Calculated properties

* FeRhO6S in C222, no. 21: r²SCAN+U+rVV10 largest atomic moment 3.94 μB, magnetisation 0.00 T, lead of parallel spins over the best other order -92 meV per magnetic atom
* Ga2Fe2Te5 in P4, no. 75: r²SCAN+rVV10 largest atomic moment 3.29 μB, magnetisation 0.00 T, lead of parallel spins over the best other order -30 meV per magnetic atom
* Fe6MoTi2 in I41/amd, no. 141: r²SCAN largest atomic moment 2.53 μB, magnetisation 1.24 T, size of the spin polarisation at Fermi level 11 %, lead of parallel spins over the best other order 166 meV per magnetic atom
* NiAgNa2F6 in P21/c, no. 14: r²SCAN largest atomic moment 1.71 μB, magnetisation 0.00 T, size of the spin polarisation at Fermi level 0.00 %, lead of parallel spins over the best other order -57.4 meV per magnetic atom
* Ho2CrO5 in Pnma: r²SCANh (remark: 4f moments left out) largest atomic moment 1.56 μB, magnetisation 0.00 T, lead of parallel spins over the best other order -1 meV per magnetic atom
* FeIr2 in P-3m1: r²SCAN (remark: the magnetic order is undecided) largest atomic moment 3.06 μB, magnetisation 0.00 T, size of the spin polarisation at Fermi level 0.00 %, lead of parallel spins over the best other order -1 meV per magnetic atom
* FeO2 in P42/mnm: r²SCAN+U largest atomic moment 3.28 μB, magnetisation 0.00 T, lead of parallel spins over the best other order -101 meV per magnetic atom
* TaSn2YN4 in P3m1, no. 156: r²SCAN+rVV10 (remark: the magnetic order is undecided) largest atomic moment 0.09 μB, magnetisation 0.03 T, size of the spin polarisation at Fermi level 44 %
* TaSrSO7 in P-1, no. 2: r²SCAN largest atomic moment 0.56 μB, magnetisation 0.00 T, lead of parallel spins over the best other order -8 meV per magnetic atom
* PtRhMn2 in I4/mmm, no. 139: r²SCAN largest atomic moment 3.91 μB, magnetisation 0.00 T, size of the spin polarisation at Fermi level 0.00 %, lead of parallel spins over the best other order -12 meV per magnetic atom
* spinel CoNi2O4 in Fd-3m, no. 227: r²SCAN+U largest atomic moment 2.72 μB, magnetisation 0.17 T, size of the spin polarisation at Fermi level 100 %, lead of parallel spins over the best other order -106 meV per magnetic atom
* calcite-type FeBO3 in R-3c, no. 167: r²SCAN+U largest atomic moment 4.05 μB, magnetisation 0.00 T, lead of parallel spins over the best other order -111 meV per magnetic atom [lab value: ordered moment 4.7 μB (for Fe, 77 K), saturation magnetisation 0.011 T (calcite type, 300 K, weak ferromagnetic moment)]
* MnSb2 in Pa-3, no. 205: r²SCAN largest atomic moment 3.59 μB, magnetisation 0.49 T, size of the spin polarisation at Fermi level 31 %, lead of parallel spins over the best other order 22.7 meV per magnetic atom [lab value: MnSb2 (Pnnm): ordered moment 2.7 μB (for Mn, 4 K, powder neutron diffraction)]
* Ni7Fe10O24 in P3m1: r²SCAN (remark: the magnetic order is undecided) largest atomic moment 3.84 μB, magnetisation 0.27 T, size of the spin polarisation at Fermi level 100 %, lead of parallel spins over the best other order -233 meV per magnetic atom
* Mo3CrRh11Pt in Amm2: r²SCAN largest atomic moment 2.66 μB, lead of parallel spins over the best other order -4 meV per magnetic atom
* Ir3La5Ba in Pnma, no. 62: r²SCAN largest atomic moment 0.16 μB, magnetisation 0.00 T, size of the spin polarisation at Fermi level 0.00 %, lead of parallel spins over the best other order -6 meV per magnetic atom